## ordered Ge1.5Si1.5N4 (Cc), under biaxial strain of +0.75% in the (001) plane
r²SCAN results
calculated minimum direct band gap: 3.479 eV

## Ge2Bi2Te5 (Cm), -3% axial strain in the [010] direction
GLLB-SC results
calculated minimum direct band gap: 0.856 eV

## ordered Ge0.5Si2.5N4 (R-3m)
GGA-PBEsol results
calculated minimum direct band gap: 2.350 eV

## Ga2AlSb3 (P3m1)
HSE results
calculated minimum direct band gap: 0.622 eV

## B3 AlSb, (001) biaxial strain, ε∥ = +3%, ε⊥ = 0
GW (G0W0 from PBE) results
calculated minimum direct band gap: 1.548 eV
expt.: unstrained AlSb (F-43m): smallest direct gap 2.2 eV

## ordered InGa0.5Al0.5O3 (R3)
HSE06@PBE results
calculated minimum direct band gap: 3.984 eV

## CdTeMoO6, ultrathin sheet, uniaxial strain of -3% in the sheet plane, transverse to the shortest primitive vector
PBE0@PBE results
calculated minimum direct band gap: 5.486 eV

## monoclinic ZrO2 (P21/c), under biaxial strain of -1.5% in the (001) plane
DFT-LDA results
calculated minimum direct band gap: 3.577 eV
expt.: unstrained ZrO2 (monoclinic, P21/c): smallest direct gap 5.3 eV (electron energy loss spectroscopy)

## InGaN2 (P3m1), at 4 GPa
HSEsol results
calculated minimum direct band gap: 1.351 eV
expt.: In0.5Ga0.5N (alloy, wurtzite, P63mc): band gap 1.75 eV (film, 295 K, optical absorption)

## 3C-SiC (F-43m)
HSE results
calculated minimum direct band gap: 5.759 eV
expt.: smallest direct gap 6.0 eV (3C, 298 K)

## LaGaSc2O6 (R3), in the LaGaAl2O6 lattice
r2SCAN+rVV10 results
calculated minimum direct band gap: 5.108 eV

## HfSi5N8 (Pm)
GGA-PBEsol results
calculated minimum direct band gap: 2.869 eV

## KI (Pm-3m)
GGA-PBE results
calculated minimum direct band gap: 3.615 eV
expt.: KI (B1 (NaCl-type), Fm-3m): band gap 6.2 eV

## TiSiO4 (F-43m)
PW91 results
calculated minimum direct band gap: 4.195 eV

## ordered Hg0.25Cd0.75S0.5Se0.5 (Pmm2), in the HgZn3S2Se2 lattice
HSE06@PBE results
calculated minimum direct band gap: 1.494 eV

## cubic ZnTe
HSE results
calculated minimum direct band gap: 2.004 eV
expt.: band gap 2.26 eV (298 K)

## ordered Sc0.5In0.25Al0.25N (R-3m), (0001) biaxial strain, ε∥ = +2.4%, ε⊥ = 0
GGA-PBE results
calculated minimum direct band gap: 2.245 eV

## cubic VFeSb
GW (G0W0 from PBE) results
calculated minimum direct band gap: 0.964 eV

## Ba2AlTaO6 (P4/mmm)
HSE06@PBE results
calculated minimum direct band gap: 3.168 eV

## In5AlP2As4 (Pm), -2.4% biaxial strain in the (001) plane, other dimensions held
PBE0 results
calculated minimum direct band gap: 1.693 eV

## GaNbO4 (Cmmm), +0.5% biaxial strain in the (001) plane
GGA-PBE results
calculated minimum direct band gap: 1.579 eV

## Mg3Se2Te (P-3m1)
GGA-PBE results
calculated minimum direct band gap: 1.224 eV

## SnMoO5 (Pm)
HSE06@PBE results
calculated minimum direct band gap: 2.930 eV

## LaLuTaNbO8 (P2)
HSE results
calculated minimum direct band gap: 5.234 eV